r2SCAN+rVV10 predicts that ordered Ge₀.₂₅Sn₀.₇₅O in Cm, no. 8 has a volume per atom of 16.8 A^3/atom.

DFT-r2SCAN predicts that AlSn in P6̄m2, no. 187 (-4.5% uniaxial strain along [0001]) has a volume per atom of 24.0 A^3/atom.

DFT-PBE gives CrMnTe₂ in P4/mmm, no. 123 a volume per atom of 23.8 A^3/atom.

RPBE predicts that bcc niobium metal has a volume per atom of 18.4 A^3/atom. In experiments on it, the volume is 18.07 Å³/atom (diffraction).

DFT-r2SCAN predicts that AuCuGa₂O₄ in P6̄m2, no. 187 (at 9 GPa) has a volume per atom of 11.0 A^3/atom.

DFT (LDA) predicts that CoNiAl₂ in P4/mmm, no. 123 (at 16 GPa) has a volume per atom of 10.4 A^3/atom.

GFN1-xTB (tight binding) predicts that 2H-gallium(III) arsenide has a volume per atom of 24.1 A^3/atom. Experiment gives GaAs (F-43m) a volume of 22.59 Å³/atom (diffraction).

DFT-PBEsol predicts that sinoite (disilicon dinitride oxide) (-1% uniaxial strain along [001]) has a volume per atom of 11.9 A^3/atom. In the lab, unstrained Si2N2O (Cmc21) shows a volume of 11.70 Å³/atom (diffraction).

DFT-r2SCAN gives Ba₂SrTi₃O₉ in Cmmm, no. 65 a volume per atom of 12.5 A^3/atom.

DFT-PBEsol gives ordered TiSi₀.₇₅Ge₀.₂₅ in P2/m, no. 10 a volume per atom of 14.7 A^3/atom.

DFT-PBE gives Rb4VS4 in P-43m (+2% biaxial strain in the (110) plane) a volume per atom of 34.3 A^3/atom.

DFT-PBE predicts that ordered CuIn₀.₅Ga₀.₅Se₂ in I4̄, no. 82 (-1.5% biaxial strain in the (001) plane) has a volume per atom of 23.8 A^3/atom.

DFT-r2SCAN predicts that sigma-Ta₂Al (at 5 GPa) has a volume per atom of 16.6 A^3/atom.

DFT-r2SCAN predicts that HfTiTaN₃ in P3̄m1, no. 164 has a volume per atom of 10.6 A^3/atom.

DFT-PBEsol predicts that HfZr3O8 in P-4m2 (-3% biaxial strain in the (001) plane) has a volume per atom of 10.5 A^3/atom.

MACE-MPA-0 (machine-learned potential) gives ZrSi (zirconium monosilicide) in F4̄3m, no. 216 (at 12 GPa) a volume per atom of 24.2 A^3/atom. Experiment gives ZrSi (Cmcm) at ambient pressure a volume of 17.49 Å³/atom (diffraction).